First-principles data

Formula  Space group  Case  Method  Remark  Cell volume per atom [A^3/atom]  experiment
PtCu5  C2/m  +0.5% uniaxial strain along [001]  MEAM (force field)  -  12.5  -
ReAsF  No. 187  at 0.5 gigapascals  PBE+D3(BJ)  -  14.6  -
RuIrGe  No. 194  -  GGA-PBEsol  -  13.9  -
Pd₂CoNi  No. 187  -  EAM (force field)  -  13.2  -
Sn₄SiC₃  No. 25  -  GGA-PBE  -  19.2  -
YTiSi  P4/nmm  -  RPBE  -  21.1  -
aluminum antimonide (AlSb)  -  -  LDA  -  28.8  volume = 28.86 Å³/atom (diffraction)
RbMnInF6  Imma  -  PBE+U  -  19.0  -
Sn₄PbSTe₄  No. 160  -  GGA-PBE  -  31.9  -
Gd3WB6Si  Cmcm  -  PBE+U  -  13.0  -
Ta₂VCN₂  No. 38  -  LDA  -  10.7  -
LuYAg₆  No. 166  -  GGA-PBEsol  -  19.1  -
WTi₃Si₂Ge₂  No. 6  biaxial ε∥ = -2.4%, (001) plane  PET-OMat-S (machine-learned potential)  -  15.0  -
MnBiFe₂O₆  No. 146  -  PET-OMat-S (machine-learned potential)  not the ground state  11.9  -
Heusler LiPd₂Ge  -  -  GGA-PBEsol  -  13.5  -
KLiTe  P4/nmm  +1% biaxial strain in the (001) plane  SevenNet-l3i5 (machine-learned potential)  -  30.7  unstrained KLiTe (P4/nmm): volume = 30.12 Å³/atom (diffraction)
NdCrSe₃  No. 62  -  GGA-PBE  -  22.0  -
CsGeI2Br  Pmmm  -1% biaxial strain in the (001) plane  GGA-PBE  -  40.6  -
Na₂HCl  No. 166  -  GGA-PBEsol  -  18.3  -
TiTaNb₂N₄  No. 156  -  GGA-PBEsol  -  10.2  -
AuTlSe₂  No. 119  biaxial ε∥ = +1%, (001) plane  r²SCAN  -  26.1  -
TiMoN₂  No. 156  biaxial ε∥ = -4.5%, (10-10) plane  GGA-PBEsol  -  9.1  -
SnPbSi₆  No. 160  biaxial ε∥ = -1.5%, (0001) plane  optB88-vdW  -  23.7  -
Zn3S2Se  P3m1  -  GGA-PBE  -  21.3  -